Compound & Space group & Case & Theory & Remark & Result & measured \\
\hline
Pb₃Se₂Te & I4/mmm, No. 139 & - & PBEsol & - & volume 30 Å³/atom & - \\
NiCoSe₂ & P-3m1, No. 164 & under biaxial strain of -1% in the (0001) plane & PBEsol & - & lattice constant a 3.577 Å; lattice constant c 5.138 Å; density 8.039 g/cm³; mean distance to the nearest neighbour 2.416 Å; shortest distance from Co to its first shell of neighbours 2.400 Å; longest distance from Co to its first shell of neighbours 2.569 Å & - \\
theta-Al2O3 & C2/m & +4.5% biaxial strain in the (001) plane & PBE & - & longest distance from O to its first shell of neighbours 2.085 Å; strain normal to the (001) plane -1.821 % & - \\
Zn2PH & P-6m2 & on the lattice of Zn2PF & r2SCAN & - & density of states within about 0.2 eV of the Fermi level 0.023 states/eV per atom & - \\
silica & C2/c, No. 15 & uniaxial strain ∥ [010]: -1.5% & Tersoff (force field) & - & volume 16 Å³/atom & unstrained SiO2 (C2/c): volume = 17.22 Å³/atom (diffraction) \\
TiHfGeSi₃ & C2, No. 5 & - & PET-OMat-S (machine-learned potential) & - & lowest optical phonon at the zone centre (negative if imaginary) 127.1 cm⁻¹ & - \\
Li & Fm-3m & - & PBEsol & - & elastic constant C44 11.30 GPa; Poisson's ratio (Hill average) 0.321 & Li (Im-3m): Poisson's ratio = 0.35 (298 K, Hill average of elastic constants measured by nanoindentation) \\
Al₄Se₃S & P3m1, No. 156 & uniaxial strain ∥ [11-20]: -1% & HSE06 & - & calculated smallest direct gap 3.063 eV & - \\
SnSiO4 & Ima2 & - & r2SCAN & - & lattice constant a 5.528 Å; lattice constant b 9.480 Å; lattice constant c 10.79 Å; density 2.475 g/cm³; mean distance to the nearest neighbour 1.715 Å & - \\
cadmium antimonide & Pbca, No. 61 & under biaxial strain of +0.75% in the (001) plane & LDA & - & lattice constant a 6.436 Å; lattice constant b 8.219 Å; lattice constant c 8.413 Å; density 6.990 g/cm³; mean distance to the nearest neighbour 2.781 Å; shortest distance from Cd to its first shell of neighbours 2.781 Å & CdSb (Pbca): a = 6.47 Å (300 K, on the paper's own axes); unstrained CdSb (orthorhombic, Pbca): density = 6.92 g/cm³ \\
RuCoAl2 & P4/mmm & - & MACE-MPA-0 (machine-learned potential) & - & elastic constant C44 117.3 GPa; Poisson's ratio (Hill average) 0.240; longitudinal speed of sound in a polycrystal 6.954 km/s; transverse speed of sound in a polycrystal 4.067 km/s; elastic Debye temperature 576.1 K & - \\
Ba₄OBr₆ & P6₃mc, No. 186 & uniaxial ε_[0001] = -2.25%, ε⊥ = 0 & PBE & - & energy relative to the unstrained cell 2.096 meV/atom; uniaxial stress, positive in tension -0.824 GPa & - \\
MnS & F-43m & at 2 GPa & PBEsol & - & volume 19 Å³/atom & MnS (F-43m) at ambient pressure: volume = 21.95 Å³/atom (diffraction) \\
In₃P₂Sb & Imm2, No. 44 & shear strain of +2.25% between the [010] and [100] directions & PBEsol & - & energy relative to the unstrained cell 0.794 meV/atom; shear stress 0.402 GPa & - \\
HfNF & F-43m, No. 216 & - & LDA & doubtful & hole mass (harmonic mean over directions) 1.276 m_e & - \\
Mo₃W₂Ta₂ & C2/m, No. 12 & under biaxial strain of -1.6% in the (001) plane & r2SCAN & - & volume 16 Å³/atom & - \\